First-principles data

GW (G₀W₀@PBE) run on SiCO4 in Cmmm, at 20 GPa finished: theoretical band-gap energy = 3.8 eV
rev-vdW-DF2 run on Ge3Bi2Te6 in R3m, -1.6% biaxial strain in the (0001) plane finished: theoretical band-gap energy = 0.0 eV [lab value: unstrained Ge3Bi2Te6 (R-3m): band gap = 0.24 eV (0 K, intrinsic conductivity against temperature)]
PBEsol run on orthorhombic TiSi2O6 in C222, +1% equibiaxial strain in (001) finished: theoretical band-gap energy = 4.1 eV
PBEsol run on wurtzite HgTe in P63mc, +1.5% biaxial strain in the (11-20) plane, other dimensions held finished: theoretical band-gap energy = 0.0 eV [lab value: unstrained HgTe (F-43m): band gap = 0 eV (a semimetal, at an unstated temperature)]
HSE06@PBE run on rhombohedral WTe2 in R3m finished: theoretical band-gap energy = 1.2 eV [lab value: WTe2 (1T' monolayer, Pmn21): band gap = 0.06 eV (monolayer, film, ARPES)]
PBEsol run on tetragonal In3P2As in I-4m2 finished: theoretical band-gap energy = 0.2 eV
GW (G₀W₀@PBE) run on rhombohedral InGaAl2O6 in R3, -3.6% equibiaxial strain in (0001), other strain components zero finished: theoretical band-gap energy = 5.6 eV
revPBE run on tetragonal InSc3N4 in I4/mmm, lattice parameters set to YSc3N4 values finished: theoretical band-gap energy = 0.7 eV